Computed values

NaGaP2S7 (space group C2) by HSE06 hybrid DFT -> theoretical Eg 3.0 eV
FeNi2Sn7 (space group Fmm2) by DFT (PBE) -> lattice parameter a 9.445 angstrom, unit cell dimension b 13.23 angstrom, c-axis lattice parameter 13.16 angstrom
ordered Cd0.5Hg0.5Te (space group P3m1) by Stillinger-Weber (force field) -> volume per atom 34 Å3/atom
NbSi4Ti3 (space group Pmmm), +1.5% biaxial (100) strain at constant perpendicular cell length by DFT (PBE) -> density of states N(E) averaged over approximately EF ± 0.2 eV 0.634 states/eV per atom, elastic strain energy 5.782 meV/atom, average in-plane stress (tensile positive) 4.297 GPa
Ga8PAs7 (space group Cm) by DFT (PBE) -> volume per atom 23 Å3/atom
Sn3ZnO4 (space group R3m), at 1 GPa by DFT-LDA -> theoretical Eg 1.1 eV
KNbS3 (space group R3m) by r2SCAN meta-GGA -> hole effective mass (harmonic mean over directions) 0.664 m0, elastic stiffness coefficient c11 88.03 GPa, elastic stiffness coefficient c12 37.55 GPa, elastic stiffness coefficient c13 27.11 GPa, elastic stiffness coefficient c33 71.56 GPa
As2Nb3P2Ta (space group Cm), +1% (001) biaxial strain by r2SCAN meta-GGA -> maximum first-shell bond length around tantalum 2.615 angstrom, out-of-plane strain ε⊥ for the (001) orientation -0.834 %
NiSb3Ti2Zr3 (space group P6_3/mcm) by DFT (PBE) -> largest atomic spin magnetic moment 0.000 μ_B
ordered Sn0.125Ge0.625Si0.25 (space group P3m1), [0001] axis strained uniaxially by -1% by r²SCAN+D3(BJ) -> volume per atom 23 Å3/atom
N3Sc2Y (space group I4/mmm) by PET-OMAD-S (machine-learned potential) -> volume per atom 12 Å3/atom
Ca5Mn4O9 (space group Cm) by PBE+U -> volume per atom 13 Å3/atom
cubic CsGeI3 (space group Pm-3m) by SevenNet-0+D3(BJ) (machine-learned potential) -> volume per atom 41 Å3/atom; vs experimental value: CsGeI3 (R3m): volume 42.79 Å³/atom (293 K, diffraction)
orthorhombic La2O7Ti2 (space group Cmc2_1), -0.5% (010) biaxial strain by SevenNet-l3i5+D3(BJ) (machine-learned potential) -> lowest zone-center optical phonon frequency (negative if imaginary) 40.35 cm^-1
TiW (space group Cmmm), +2.4% [010]/[100] shear strain by EAM (force field) -> elastic strain energy 3.312 meV/atom, stress in shear 2.636 GPa
AlAsGaN (space group P3m1) by PBE+D3 -> theoretical Eg 0.0 eV
AlCZr2 MAX phase, -2% (0001) biaxial strain by MACE-MPA-0 (machine-learned potential) -> elastic strain energy 11.66 meV/atom, average in-plane stress (tensile positive) -5.484 GPa
BiRbS2 (space group R-3m) by SCAN -> average electron effective mass 0.25 m0
InN (space group F-43m), -1.6% biaxial strain in the (001) plane by PET-MAD-S 1.6 (machine-learned potential) -> lowest zone-center optical phonon frequency (negative if imaginary) 459.4 cm^-1
CoGePtSi (space group P4mm) by DFT (PBE) -> density of states N(E) averaged over approximately EF ± 0.2 eV 0.554 states/eV per atom, average band velocity magnitude at EF 3.318 10⁵ m/s
perovskite-type RbNbO3 (space group Amm2), -1.2% uniaxial strain along [001] by GW (G0W0 from PBE) -> theoretical lowest direct band-gap energy E_dir 4.185 eV
InGa3N3Sb (space group P3m1), -1.6% biaxial strain in the (0001) plane by DFT-LDA -> volume per atom 15 Å3/atom
Cu2O (space group Pn-3m) by LAK -> volume per atom 14 Å3/atom; vs experimental value: volume 12.96 Å³/atom (diffraction)
Mg2S3SeZn2 (space group Amm2), -1% (100) biaxial strain by DFT (PBE) -> theoretical Eg 2.2 eV